Computed values

We ran HSE06 on tetragonal LiGaO2 (#92) and found that its computed band gap is 5.12 eV. As measured, LiGaO2 (Pna21) has an optical gap of 5.6 eV (at an unstated temperature, on a sample made by ion exchange). We ran r2SCAN on trigonal LiSrScF6 (#163) and found that its volume is 14.1 Å³ per atom. When orthorhombic YSnGe (#63) is calculated with r2SCAN, the volume is 23.9 Å³ per atom. We ran vdW-DF3-opt2 on monoclinic Bi2CuS2Cl3 (#12) and found that its formation energy is -0.75 eV per atom. When rhombohedral LiSr2Ir3 (#166) (NM calculation) is calculated with r2SCAN, the volume is 19.3 Å³ per atom. When rhombohedral NaCuNiF6 (#148) is calculated with r²SCAN+rVV10, the volume is 11.6 Å³ per atom. We ran r²SCAN+rVV10 on cubic Ca2Si and found that its density is 1.98 g/cm³, its energy above competing phases is 10 meV/atom and its cohesive energy is 3.63 eV/atom. When Ca2Si (PbCl2 type, Pnma) is measured, the density is 2.17 g/cm³. We ran PBE on orthorhombic NaLaTi2O6 (#74) and found that its net magnetic moment is 0.00 μB per atom.